{"formula": "InGa2BP4", "sg": "R3m, #160", "case": "under biaxial strain of +1% in the (0001) plane, other dimensions fixed", "xc": "HSE06", "calculated Eg (direct) [eV]": 0.825, "E_strain [meV atom⁻¹]": 2.455, "average in-plane stress (tensile positive) [GPa]": 1.987}
{"formula": "HSbS2", "sg": "C2/m, #12", "case": "(010) biaxial strain, ε = +0.8%", "xc": "rVV10", "calculated Eg (direct) [eV]": 1.459}
{"formula": "Ca3PIBr2", "sg": "P4/mmm, #123", "xc": "r2SCAN", "calculated Eg (direct) [eV]": 1.770}
{"formula": "Ba2CdTe2F2", "sg": "P-4m2", "case": "on the lattice of Ba2ZnTe2F2", "xc": "HSE06", "calculated Eg (direct) [eV]": 2.713}
{"formula": "Bi3Tl3Se2STe3", "sg": "Cm, #8", "xc": "HSE06", "calculated Eg (direct) [eV]": 0.890, "directionally averaged hole effective mass (harmonic mean) [m_0]": 0.229}
{"formula": "RbKLi2Se2", "sg": "P4mm, #99", "case": "constrained to the RbKLi2S2 lattice", "xc": "HSE06", "calculated Eg (direct) [eV]": 3.960}
{"formula": "Ba2NF", "sg": "R-3m", "case": "+2.4% biaxial strain in the (0001) plane, other dimensions held", "xc": "vdW-DF2", "calculated Eg (direct) [eV]": 1.046}
{"formula": "scheelite-type CaMoO4", "case": "uniaxial ε_[001] = +2%, ε⊥ = 0", "observed": "unstrained CaMoO4 (tetragonal scheelite, I41/a): band gap = 3.79 eV (powder, UV-vis diffuse reflectance)", "xc": "DD-r2SCANH", "calculated Eg (direct) [eV]": 6.146}
{"formula": "tetradymite-type Sb2SeTe2", "observed": "band gap = 0.34 eV (296 K, optical transmission)", "xc": "optPBE-vdW", "remark": "doubtful: the gap is so narrow that the bands may be crossed or inverted", "calculated Eg (direct) [eV]": 0.063}
{"formula": "Ga4N3P", "sg": "I-42m, #121", "xc": "HSE12", "calculated Eg (direct) [eV]": 2.068}
{"formula": "Al5N2PAs2", "sg": "R3m, #160", "case": "at 4 GPa", "xc": "PBE0", "calculated Eg (direct) [eV]": 0.605}
{"formula": "Al2Se2S", "sg": "Cm, #8", "xc": "RS-DDH", "calculated Eg (direct) [eV]": 3.475}
{"formula": "HgZnSeS", "sg": "Cc", "case": "-1.2% uniaxial strain along [010]", "xc": "HSE06", "calculated Eg (direct) [eV]": 1.265, "E_strain [meV atom⁻¹]": 0.720, "uniaxial stress (tension positive) [GPa]": -0.799}
{"formula": "CdB2O4", "sg": "Cccm", "case": "+0.8% uniaxial strain along [100]", "xc": "AM05", "calculated Eg (direct) [eV]": 3.159}
{"formula": "AgCuIn2Te4", "sg": "I-42m", "case": "+1% biaxial strain in the (001) plane", "xc": "B3LYP", "calculated Eg (direct) [eV]": 0.878}
{"formula": "KGaO2", "sg": "I-42d", "xc": "OFR2", "calculated Eg (direct) [eV]": 3.196}